Compound; Symmetry; Functional; Result; experiment
orthorhombic Cd2SnO4; -; CHGNet 0.3.0+D3(BJ) (machine-learned potential); wavenumber of the lowest-lying optical phonon at the Brillouin zone centre (negative if imaginary) 60.02 1/cm; -
L12 TaAl3; -; vdW-DF3-opt2; V/N 15.9 A^3/atom; TaAl3 (I4/mmm): volume 15.75 Å³/atom (293 K, diffraction)
Cu2Al3; No. 164; EAM (force field); V/N 16.0 A^3/atom; -
Mg3ZnS3Te; No. 160; HSE06 hybrid DFT; V/N 24.4 A^3/atom; -